DFT results

| Crystal | Symmetry | Theory | Shear modulus G [GPa] | Young's modulus E [GPa] | lab value |
|---|---|---|---|---|---|
| lithium nickel hydride LiNiH₃ | Pm3̄m, no. 221 | GGA-PBEsol | 63 | 156 | - |
| barium lead sulfide BaPbS₃ | Pnma, no. 62 | r²SCAN | 22 | 58 | - |
| indium selenide InSe₂ | C2/m, no. 12 | r²SCAN+rVV10 | 15 | 39 | - |
| tantalum chromium boride TaCrB₂ | Amm2, no. 38 | r²SCAN | 206 | 502 | - |
| Sr4TiNb3O12 | Im-3m | r²SCAN | 98 | 250 | - |
| CuGe₂O₅ | Pmma, no. 51 | r²SCAN | 29 | 73 | - |
| Mg2InPSe2 | P3m1 | r²SCAN+rVV10 | 21 | 57 | - |
| ZrScCN | R3m, no. 160 | r²SCAN | 162 | 387 | - |
| rutile hafnium dioxide | - | r²SCAN | 109 | 281 | HfO2 (P21/c): shear modulus 109.2 GPa (powder, sonic resonance at room temperature); HfO2 (monoclinic, P21/c): Young's modulus 240 GPa (298 K) |
| Ta-Ir-Al compound Ta₃Ir₄Al | P4/mmm, no. 123 | r²SCAN | 127 | 332 | - |
| potassium gallium fluoride KGa₂F₆ | Fm3̄m, no. 225 | r²SCAN | 42 | 110 | - |
| NO2F | Cmcm | r²SCAN+rVV10 | 5 | 12 | - |
| MoBO4 | I41/amd | r²SCAN+U | 134 | 343 | - |
| calcium aluminum silicide CaAlSi | Pnma, no. 62 | r²SCAN | 29 | 74 | - |
| BeSiSe₃ | Cc, no. 9 | r²SCAN+rVV10 | 33 | 79 | - |
| AcSbO₃ | R3c, no. 161 | r²SCAN | 15 | 37 | - |